Crystal; Space group; Case; Functional; Remark; Result; experimental value
cubic BaSrMgTeO6; F-43m, no. 216; N(O) defect, 8.33% N; PBE; -; "theoretical maximum gap around the Fermi energy 1.040 eV; theoretical energy of the lowest unoccupied state relative to the highest occupied state 0.096 eV"; -
triclinic AgMnPO4; P-1, no. 2; Sn(P) defect (site 1 of 2), 1 in 4; HSEsol; -; "theoretical maximum gap around the Fermi energy 1.573 eV; theoretical energy of the lowest unoccupied state relative to the highest occupied state 1.573 eV; net spin magnetisation per cell 19 Bohr magnetons; maximum spin magnetic moment on a single atom 4.590 Bohr magnetons"; -
hexagonal ordered InGa0.5Al0.5O3; P-6m2, no. 187; V(O)× defect (next to 1 Al), 30-atom cell; HSE06@PBE; -; "theoretical maximum gap around the Fermi energy 1.828 eV; theoretical energy of the lowest unoccupied state relative to the highest occupied state 1.185 eV"; -
WTe2; -; neutral Te-on-W antisite in a sheet, 36-atom cell; HSE06; doubtful; theoretical maximum gap around the Fermi energy 0.466 eV; -
rhombohedral InAlO3; R3c, no. 161; Si(Al) defect, 1 in 8; LDA; -; "theoretical maximum gap around the Fermi energy 2.361 eV; theoretical energy of the lowest unoccupied state relative to the highest occupied state 0.000 eV"; -
InGaAlSb3; P1; neutral In vacancy (site 2 of 2), 24-atom cell; SCAN; -; "theoretical maximum gap around the Fermi energy 0.221 eV; theoretical energy of the lowest unoccupied state relative to the highest occupied state 0.000 eV"; -
orthorhombic Ga2AlAs3; Imm2, no. 44; Al(Ga)× defect, 30-atom cell; HSE06; -; "theoretical maximum gap around the Fermi energy 1.859 eV; theoretical energy of the lowest unoccupied state relative to the highest occupied state 1.859 eV"; -
orthorhombic ordered Sn0.5Si0.5O2; Cmmm, no. 65; -; HSE06; -; "theoretical maximum gap around the Fermi energy 4.016 eV; theoretical energy of the lowest unoccupied state relative to the highest occupied state 4.016 eV"; -
tetragonal ordered Ge0.5Si0.5O2; I-4, no. 82; In(Si) defect, 1 in 5; rSCAN; -; "theoretical maximum gap around the Fermi energy 4.091 eV; theoretical energy of the lowest unoccupied state relative to the highest occupied state 0.085 eV"; -
monoclinic SnGe2C3; Cc, no. 9; P(C) defect (site 2 of 3), 1 in 18; r2SCAN; -; "theoretical maximum gap around the Fermi energy 1.485 eV; theoretical energy of the lowest unoccupied state relative to the highest occupied state 0.000 eV"; -
monoclinic Sc3Ga2AlN6; Cm, no. 8; V(Ga)× defect (site 2 of 2), 36-atom cell; PBEsol0; -; "theoretical maximum gap around the Fermi energy 1.598 eV; theoretical energy of the lowest unoccupied state relative to the highest occupied state 1.580 eV; maximum spin magnetic moment on a single atom 0.619 Bohr magnetons"; -
fergusonite YNbO4; C2/c, no. 15; V(Y)× defect, 24-atom cell; optB86b-vdW; -; "theoretical maximum gap around the Fermi energy 2.857 eV; theoretical energy of the lowest unoccupied state relative to the highest occupied state 0.000 eV"; undoped YNbO4 (monoclinic fergusonite, C2/c): band gap 4.56 eV (powder, 300 K, diffuse reflectance)
In2Ga4SeS5; -; two-dimensional structure; HSE03; -; "theoretical maximum gap around the Fermi energy 2.359 eV; theoretical energy of the lowest unoccupied state relative to the highest occupied state 2.359 eV"; -
orthorhombic ordered Ge0.25Si0.75; Cmcm, no. 63; Si(Ge)× defect, 32-atom cell; mBJ; -; "theoretical maximum gap around the Fermi energy 1.196 eV; theoretical energy of the lowest unoccupied state relative to the highest occupied state 1.196 eV"; -
HfZrS4; P-3m1; neutral O interstitial, under +1.5% of biaxial strain in the (0001) plane, 24-atom cell; PBE+D3(BJ); -; "theoretical maximum gap around the Fermi energy 0.826 eV; theoretical energy of the lowest unoccupied state relative to the highest occupied state 0.826 eV"; -
perovskite BaSnO3; -; V(Ba)× defect, 40-atom cell; PBE+D3(BJ); -; "theoretical maximum gap around the Fermi energy 0.229 eV; theoretical energy of the lowest unoccupied state relative to the highest occupied state 0.000 eV"; undoped BaSnO3 (perovskite, Pm-3m): band gap 3.1 eV
trigonal CO2; P3_121, no. 152; Ge(C) defect, 1 in 9; RPBE+D3; -; "theoretical maximum gap around the Fermi energy 5.413 eV; theoretical energy of the lowest unoccupied state relative to the highest occupied state 5.413 eV"; -
tetragonal ordered Hf0.25Zr0.5Ti0.25O2; I-4, no. 82; Hf(Zr)× defect (8-fold site), 24-atom cell; PBE; -; "theoretical maximum gap around the Fermi energy 3.384 eV; theoretical energy of the lowest unoccupied state relative to the highest occupied state 3.384 eV"; -
Ba2ZrTiO6; Cm; -; r2SCAN0; -; "theoretical maximum gap around the Fermi energy 5.088 eV; theoretical energy of the lowest unoccupied state relative to the highest occupied state 5.088 eV"; Ba2ZrTiO6 (alloy, Pm-3m): band gap 3.3 eV (diffuse reflectance)
tetragonal LaCuOS; P4/nmm, no. 129; -; revPBE; -; "theoretical maximum gap around the Fermi energy 1.663 eV; theoretical energy of the lowest unoccupied state relative to the highest occupied state 1.663 eV"; band gap 3.1 eV (298 K)
rhombohedral ordered Sn0.5Ge0.5Se0.5Te0.5; R3m, no. 160; -; HSE06; -; "theoretical maximum gap around the Fermi energy 0.733 eV; theoretical energy of the lowest unoccupied state relative to the highest occupied state 0.733 eV"; -
Ga3Al2P3As2; Cm; Hg substituting for Ga (next to 3 As and 1 P), 16.7% Hg; PBEsol; -; "theoretical maximum gap around the Fermi energy 0.829 eV; theoretical energy of the lowest unoccupied state relative to the highest occupied state 0.000 eV"; -
monoclinic LiGeTaO5; C2/c, no. 15; -; HSE06@PBE; -; "theoretical maximum gap around the Fermi energy 5.791 eV; theoretical energy of the lowest unoccupied state relative to the highest occupied state 5.791 eV"; -
GeSe; -; two-dimensional structure; PBE; -; "theoretical maximum gap around the Fermi energy 1.124 eV; theoretical energy of the lowest unoccupied state relative to the highest occupied state 1.124 eV"; -
trigonal ordered Cd0.5Zn0.5S0.75Se0.25; P3m1, no. 156; Li(Cd) defect (next to 1 S and 3 Se), 1 in 8; PBEsol; doubtful: the moment doesn't fit the electron count, so bands are partly filled on this k-mesh; "theoretical maximum gap around the Fermi energy 1.022 eV; theoretical energy of the lowest unoccupied state relative to the highest occupied state 0.000 eV"; -
rhombohedral LiSbTe2; R-3m, no. 166; under -1% of biaxial strain in the (0001) plane (on the ordered crystal's own axes); PBE+D3(BJ); -; "theoretical maximum gap around the Fermi energy 0.642 eV; theoretical energy of the lowest unoccupied state relative to the highest occupied state 0.642 eV"; -
CdZnSSe; P3m1; neutral Cd vacancy, 36-atom cell; PBEsol; -; "theoretical maximum gap around the Fermi energy 1.248 eV; theoretical energy of the lowest unoccupied state relative to the highest occupied state 0.000 eV"; Cd0.5Zn0.5S0.5Se0.5 (wurtzite, P63mc): band gap 2.43 eV (film, 300 K, optical transmission)
monoclinic HfSn3O8; C2/m, no. 12; -; HSE06@PBE; -; "theoretical maximum gap around the Fermi energy 3.986 eV; theoretical energy of the lowest unoccupied state relative to the highest occupied state 3.986 eV"; -
GeSi3O8; Cmmm; -; HSE06@PBE; -; "theoretical maximum gap around the Fermi energy 5.932 eV; theoretical energy of the lowest unoccupied state relative to the highest occupied state 5.932 eV"; -
cubic SrHfO3; -; Bi(Hf) defect, 1 in 8; LAK; -; "theoretical maximum gap around the Fermi energy 1.304 eV; theoretical energy of the lowest unoccupied state relative to the highest occupied state 0.000 eV"; undoped SrHfO3 (cubic perovskite, Pm-3m): band gap 6.1 eV
orthorhombic Hg2SiO4; Fddd, no. 70; V(O)× defect, 28-atom cell; PBE0@PBE; -; "theoretical maximum gap around the Fermi energy 3.236 eV; theoretical energy of the lowest unoccupied state relative to the highest occupied state 3.236 eV"; -
HT-clinoenstatite MgSiO3; -; N(O) defect (3-fold site), 4.17% N; HSE06@PBE; doubtful; theoretical maximum gap around the Fermi energy 3.131 eV; undoped MgSiO3 (enstatite, Pbca): band gap 8.8 eV (300 K, normal-incidence specular reflectance)